| compound | space group | case | method | remark | result | measured |
|---|---|---|---|---|---|---|
| CaAu2AgZn2 | P-3m1 | -1% biaxial strain in the (0001) plane | GGA-PBEsol | - | atomic volume 18.4 Å3/atom | - |
| Ba3MgO | Pm-3m, #221 | under biaxial strain of +1% in the (001) plane | LDA | - | theoretical bandgap 0.00 eV | - |
| IrRh | R-3m, #166 | - | GGA-PBEsol | - | stiffness matrix element C13 173.0 GPa; stiffness matrix element C33 672.7 GPa; stiffness matrix element C44 189.2 GPa; Poisson's ratio (Hill) 0.246; polycrystalline longitudinal sound velocity 5.939 km s⁻¹; transverse acoustic velocity v_T in polycrystalline form 3.447 km s⁻¹ | - |
| RbTe | Pbam, #55 | - | LAK | doubtful: it includes the strain energy of another functional's geometry | ΔE_f -1.00 eV atom⁻¹ | - |
| Ge4C | R3m, #160 | - | r²SCAN | - | density of electronic states g(E) within roughly 0.2 eV on either side of the Fermi level 0.093 states/eV per atom | - |
| MnTe (manganese monotelluride) | Cmc21, #36 | - | HSE06 | - | theoretical bandgap 2.81 eV | MnTe (P63/mmc): band gap 1.3 eV (roughly, an indirect gap, at liquid-helium temperature, on a bulk sample) |
| AlB2-type zirconium boride | P6/mmm, #191 | under biaxial strain of +0.5% in the (10-10) plane | r²SCAN | - | atomic volume 10.4 Å3/atom | unstrained ZrB2 (P6/mmm): volume 10.18 Å³/atom (diffraction) |
| Ca2VO3 | C2/m, #12 | - | HSEsol | doubtful | harmonic average of the effective mass of holes over crystal directions 2.989 m_0 | - |
| Mn6SSe2Te3 | Pm, #6 | - | GGA-PBEsol | not the ground state | frequency of the lowest Γ-point optical mode (negative values denote imaginary frequencies) 32.28 1/cm | - |
| HgIn2Se2Te2 | C2, #5 | - | r²SCAN | - | effective mass of electrons 0.11 m_0 | - |
| In4GaP2Sb3 | R3m, #160 | under biaxial strain of +2% in the (0001) plane | GGA-PBEsol | - | frequency of the lowest Γ-point optical mode (negative values denote imaginary frequencies) 27.29 1/cm | - |
| CoPdNi2N | P4/mmm, #123 | - | GGA-PBEsol | not the ground state | stiffness matrix element C33 384.0 GPa; stiffness matrix element C44 75.93 GPa; ω_max(Γ) of the simulation cell 679.5 1/cm; maximum spin magnetic moment on a single atom 1.361 μB; Poisson's ratio (Hill) 0.358; polycrystalline longitudinal sound velocity 6.019 km s⁻¹ | - |
| CSi2 | I41/amd, #141 | - | SOGGA11 | - | theoretical bandgap 0.00 eV | - |
| orthorhombic zirconium(IV) molybdate | - | under uniaxial strain of +2% in the [001] direction | HSE06+BSE | - | E_b (lowest direct exciton) 1.290 eV; lowest dipole-allowed exciton energy 3.599 eV; RI at 589 nm (incl. excitons) 2.055 | - |
| CaF2 | Fm-3m | - | GW (G0W0@r2SCAN) | - | theoretical minimum vertical band gap 11.14 eV | smallest direct gap 12.1 eV (far-UV reflectance) |
| RhAl3 | P4/nmm, #129 | - | r²SCAN | - | atomic volume 14.9 Å3/atom | - |
| tetragonal barium lead oxide | - | +2% biaxial strain in (100), no Poisson relaxation | r²SCAN | - | frequency of the lowest Γ-point optical mode (negative values denote imaginary frequencies) -54.57 1/cm | - |
| TaPd2 | Immm | +2.4% biaxial strain in the (001) plane | HSE06 | doubtful: the average over energy may be far from the value at the Fermi level itself, and can even change the other way | density of electronic states g(E) within roughly 0.2 eV on either side of the Fermi level 0.454 states/eV per atom | - |
| GaAl3N3As | P3m1, #156 | under biaxial strain of -2.4% in the (0001) plane | HSE12s | - | frequency of the lowest Γ-point optical mode (negative values denote imaginary frequencies) 55.37 1/cm | - |
| Nb3Ru | Immm, #71 | - | optB86b-vdW | - | theoretical bandgap 0.00 eV | - |
| LiCuS | P-6m2, #187 | - | PET-OMat-S (machine-learned potential) | - | B_0 57 GPa | - |
| Ti2LiAl3 | Cmmm | - | TPSS | - | density of electronic states g(E) within roughly 0.2 eV on either side of the Fermi level 0.502 states/eV per atom | - |
| ScInAl2N4 | P-4m2, #115 | pressure: 2.5 GPa | GGA-PBEsol | without LO-TO splitting | highest Γ-point phonon frequency 747 1/cm | - |
| HfTaCoNi | Amm2, #38 | - | GGA-PBEsol | - | transverse acoustic velocity v_T in polycrystalline form 2.299 km s⁻¹; elastic Debye temperature θ_D 313.6 K | - |
| CdPdAu6 | I4/mmm | at 2 GPa | r2SCAN+SOC | - | theoretical bandgap 0.00 eV | - |
| ScInS3 | P21/m, #11 | [010] axis strained by +1.5%, remaining dimensions unchanged | rVV10 | - | frequency of the lowest Γ-point optical mode (negative values denote imaginary frequencies) 28.42 1/cm | - |
| Mg2Pd2Al | C2/m, #12 | - | GGA-PBEsol | - | density of electronic states g(E) within roughly 0.4 eV on either side of the Fermi level 0.356 states/eV per atom | - |
| rock salt yttrium(III) nitride | - | under biaxial strain of +1.5% in the (001) plane | r²SCAN | - | theoretical minimum vertical band gap 0.983 eV | unstrained YN (Fm-3m): smallest direct gap 1.45 eV (powder, optical absorption edge) |
| InGaAl2N4 | P-42m, #111 | pressure: 2.5 GPa | LDA | - | atomic volume 11.4 Å3/atom | - |
| TaAu | P4/nmm, #129 | - | r²SCAN | - | atomic volume 17.6 Å3/atom | - |
| Zn2TeSe | P-4m2, #115 | - | PET-MAD-S 1.6 (machine-learned potential) | - | average lattice thermal conductivity at 300 K 15.94 W/(m K); lattice thermal conductivity perpendicular to the c axis at 300 K 16.29 W/(m K); lattice contribution to the c-axis thermal conductivity at 300 K 15.25 W/(m K); isotropic average of the lattice thermal conductivity tensor at 300 K in the absence of isotopic disorder 16.69 W/(m K) | - |
| Mg2TiO4 (dimagnesium titanate) | C2/m, #12 | lattice parameters set to Mg2HfO4 values | HSE06 | - | average nearest-neighbour interatomic distance 1.989 angstrom; average distance from the Ti site to its 6 nearest neighbors 2.042 angstrom | - |